DFT results

According to HSE06, Fe substituting for Al in BaAl2O4 (P6322) (8.33% Fe) has a lattice parameter a of 5.227 Å, a unit-cell edge length c of 8.913 Å, a mean dopant–neighbour distance over the 4 closest atoms of 1.855 Å and a volume change per atom of 0.951 %. At the vdW-DF-cx level, a W substitutional on Cr (site 1 of 2) in Cr3C2 (Cmcm) (1 in 18) shows an electronic DOS in a window of about ±0.4 eV centered on the Fermi energy of 0.771 states/eV per atom. According to HSE06, Sc4TiIn5(110) surface (P4/mmm) (6.6 Å film) has an electronic DOS in a window of about ±0.2 eV centered on the Fermi energy of 0.578 states/eV per atom, a DOS spin polarization near E_F of -12.37 % and a maximum local spin moment of 1.519 Bohr magnetons. At the HSE06 level, BaCa2Sn(001) surface (Cmcm) (18.0 Å film) shows a vacuum work function of 2.4 eV. According to rev-vdW-DF2, NiAgAl3(11-20) surface (R3m) (8.5 Å film) has an electronic DOS in a window of about ±0.2 eV centered on the Fermi energy of 0.501 states/eV per atom. According to LDA, Pb substituting for Ge in Zr4Co7Ge6 (Im-3m) (1 in 12) (remark: doubtful: it includes the strain energy of another functional's geometry) has a ΔE_sub of 2.1 eV. According to r2SCAN, corundum-type Ti2O3(11-20) surface (R-3c) (10.1 Å film) has an EA of 3.7 eV. According to rVV10, Hf3TiS2Se6 (C2/m) has a mean atomic volume of 24 Å³/atom. At the PBEsol level, a Co substitutional on Pt in Nb2PtSi2 (C2/m) (1 in 6) shows an electronic DOS in a window of about ±0.4 eV centered on the Fermi energy of 0.439 states/eV per atom. According to MS0, a neutral vacancy on the Mg sublattice in CaMg2La (Fm-3m) (32-atom cell, from the pure elements) (remark: doubtful: it includes the strain energy of another functional's geometry) has a formation energy of 1.1 eV. At the PBEsol+DMFT level, a neutral Ir vacancy in Ir4Co (C2/m) (30-atom cell) shows a largest lasting magnetic moment of any d shell in the paramagnetic regime of 0.632 Bohr magnetons and a largest instantaneous d-shell magnetic moment of 1.623 Bohr magnetons. According to HSE06, Pt3B2 (R-3c) has an electronic DOS in a window of about ±0.4 eV centered on the Fermi energy of 0.105 states/eV per atom. At the rVV10 level, HfTaSnSe6 (Cm) shows an electronic DOS in a window of about ±0.2 eV centered on the Fermi energy of 0.288 states/eV per atom. At the optB86b-vdW level, a neutral vacancy on the Cl sublattice in Y3O4Cl (Cmcm) (32-atom cell) shows a net magnetic moment of the simulation cell (spin only) of 1.001 Bohr magnetons and a maximum local spin moment of 0.047 Bohr magnetons. At the r2SCAN level, a Zn substitutional on Bi (site 2 of 2) in beta-BiTaO4 (1 in 4) shows a net magnetic moment of the simulation cell (spin only) of 0.963 Bohr magnetons and a maximum local spin moment of 0.118 Bohr magnetons. According to r2SCAN, Ti2TaGe2(100) surface (P4/mbm) (13.5 Å film) has an electronic DOS in a window of about ±0.2 eV centered on the Fermi energy of 0.709 states/eV per atom. At the HSE06 level, AlGa3Se4TeS (Pm) shows an enthalpy of mixing ΔH_mix from the Pmm2 end members Ga4Se4TeS and Al4Se4TeS of 0.926 meV/atom. According to r2SCAN, the (100) surface of CsRbTlSb (Imm2) (9.2 Å film) has a γ_surf of 0.2 J/m2. At the HSE06 level, a (101)-oriented film of Fe2Co4CGe2 (about 12 Å thick ({111} on the underlying cubic axes)) shows an electronic DOS in a window of about ±0.2 eV centered on the Fermi energy of 0.220 states/eV per atom, a DOS spin polarization near E_F of 17.86 % and a maximum local spin moment of 2.874 Bohr magnetons. At the r2SCAN level, wolframite-type ZnMoO4(001) surface (7.3 Å film) shows a γ_surf of 1.0 J/m2. At the r2SCAN level, a Mn substitutional on Pb (site 2 of 2) in Pb3O4 (Pbam) (1 in 12) (remark: doubtful: the moment doesn't fit the electron count, so bands are partly filled on this k-mesh) shows a net magnetic moment of the simulation cell (spin only) of 3.556 Bohr magnetons and a maximum local spin moment of 3.239 Bohr magnetons. At the r2SCAN level, a neutral As vacancy (next to 4 Ga) in InGa3P2As2 (P3m1) (32-atom cell) shows an average nearest-neighbor outward relaxation at the defect site of -0.115 Å and a largest host-atom relaxation distance of 0.457 Å. At the HSE12 level, BaGaAlTe4(100) surface (P4/nbm) (8.4 Å film) shows a calculated E_g of 2.7 eV. According to PET-MAD-S 1.6 (machine-learned potential), Ti3Ir3Si2Ge (P-6) has a formation energy per atom of -1.0 eV/atom. At the PBEsol level, a Sb substitutional on Si (site 3 of 3) in Co2Ni3Si10 (I4/mmm) (10% Sb) shows an electronic DOS in a window of about ±0.4 eV centered on the Fermi energy of 0.291 states/eV per atom. At the HSE06 level, Mg2Cd3Te5(100) surface (Imm2) (9.2 Å film) shows an average nearest-neighbor distance of 2.767 Å, a geometric slab thickness excluding atomic radii of 7.388 Å and a minimum nearest-neighbour distance of 2.736 Å. At the r2SCAN level, Ti4CrAlN2(11-20) surface (P-6m2) (4.4 Å film) shows a γ_surf of 2.4 J/m2. Measurements on bulk ScCuO2 (3-layer polytype, R-3m) find an optical gap of 3.88 eV (powder, UV-vis absorption spectra). At the HISS level, the (11-20) surface of delafossite ScCuO2 (R-3m) (6.4 Å film) shows a calculated direct band gap of 4.225 eV. According to HSE06, a P substitutional on O (site 6 of 6) in Sr4Hf3ZrO12 (P-1) (1 in 24) has a lattice parameter a of 5.782 Å, a unit-cell edge length b of 5.789 Å, a unit-cell edge length c of 8.478 Å, a mean dopant–neighbour distance over the 2 closest atoms of 2.473 Å and a volume change per atom of 3.668 %. At the r2SCAN+SOC level, Co2AlSi2 (P-3m1) shows an electronic DOS in a window of about ±0.4 eV centered on the Fermi energy of 0.324 states/eV per atom. According to r2SCAN, Ca3Au8Sn3 (P-1) has a lattice parameter a of 4.649 Å, a unit-cell edge length b of 8.714 Å and a unit-cell edge length c of 8.773 Å. At the r2SCAN level, Gd2ZrO5 (Cmcm) (remark: doubtful: it includes the strain energy of another functional's geometry) shows a formation energy per atom of -3.8 eV/atom.